* MgCd$_{2}$SSe$_{2}$ in P-3m1: PBE (remark: doubtful) ε$_{s}$ 36.8
* PtSi in P213: r2SCAN atomic volume 15.0 Å3/atom [experimental value: PtSi (Pnma): volume = 14.95 Å³/atom (diffraction)]
* TiMoN$_{2}$ in P-3m1: PET-OMat-S (machine-learned potential) stiffness matrix element C44 211.4 GPa
* B2 NiMn in Pm-3m: r2SCAN net magnetic moment μ 2.40 μB per atom
* Hf$_{2}$GeTiO$_{8}$ in Pm, with the lattice vectors of Hf$_{2}$ZrTiO$_{8}$: PBEsol calculated band gap 2.94 eV
* Sr$_{2}$GeReO$_{6}$ in P-3m1: r2SCAN+rVV10 (remark: not the ground state) max. atomic spin moment m$_{s}$ 1.437 μB
* AlNbO4 in P-4m2: r2SCAN calculated band gap 2.65 eV
* CSiO4 in I-4: PBE hole eff. mass (directional harmonic avg.) 3.760 m_0
* L12 Ni$_{3}$Ge, at p = 4 GPa: PBEsol (remark: doubtful) electronic density of states near the Fermi level (within about 0.2 eV) 0.465 states/eV per atom
* Cd$_{3}$MnTe$_{4}$ in Pmm2: r2SCAN cell parameter a 4.595 angstrom, lattice parameter b 9.197 angstrom, lattice parameter c 6.488 angstrom, density 5.466 g/cm³, average nearest-neighbour interatomic distance 2.787 angstrom, smallest first-neighbour distance of tellurium 2.741 angstrom
* AgTlI$_{2}$ in P4/mmm: PBEsol calculated band gap 0.77 eV
* Ti$_{5}$Al$_{2}$C$_{3}$ in R-3m, +1% (0001) biaxial strain: MACE-MPA-0 (machine-learned potential) strain energy per atom 2.966 meV per atom, mean in-plane stress σ$_{∥}$ (positive = tensile) 3.551 GPa
* Ga3B3N5As in P3m1, -2.4% biaxial strain in the (0001) plane: PBEsol calculated band gap 0.00 eV
* AgInS$_{2}$ in P3m1: RPBE N(E$_{F}$) 0.242 states/eV per atom, average v$_{F}$ 2.011 10⁵ m/s
* L10 TiGa in P4/mmm, +2.4% biaxial strain in the (001) plane, other dimensions held: PBEsol average nearest-neighbour interatomic distance 2.804 angstrom, smallest first-neighbour distance of gallium 2.804 angstrom, distance from Ga to its farthest first-shell neighbor 2.846 angstrom
* GaBN$_{2}$ in R3m: PET-OMat-S (machine-learned potential) frequency of the lowest Γ-point optical mode (negative values denote imaginary frequencies) 261.4 1/cm
* MgDyCr in Pnma: PBE atomic volume 23.3 Å3/atom
* In$_{3}$Al$_{2}$As$_{3}$Sb$_{2}$ in R3m: PET-OMat-S (machine-learned potential) formation energy -0.20 eV atom⁻¹
* w-InN, +3% (0001) biaxial strain: PW91 (remark: without LO-TO splitting) highest-frequency Γ mode without LO–TO splitting 523 1/cm [experimental value: InN (F-43m): highest zone-centre phonon = 457 cm⁻¹ (film, Raman scattering)]
* HfRhGe in P-62m, -1% biaxial strain in the (0001) plane: r2SCAN ε$_{⊥}$ (normal to the (0001) plane) 1.141 %
* Sr$_{2}$GaTaO$_{6}$ in I4/m, -3% uniaxial deformation along [001], cell otherwise fixed: PBE calculated band gap 4.17 eV
* ScInN$_{2}$ in P3m1: PBE (remark: doubtful) hole eff. mass (directional harmonic avg.) 0.545 m_0
* NbVN$_{2}$ in Pmm2, +0.75% (001) biaxial strain: PET-OMat-S (machine-learned potential) strain energy per atom 2.609 meV per atom, mean in-plane stress σ$_{∥}$ (positive = tensile) 5.467 GPa
* SnPbSeTe in P4/mmm, [001] axis strained uniaxially by -3%: LDA strain energy per atom 13.23 meV per atom, σ (uniaxial, tension positive) -5.178 GPa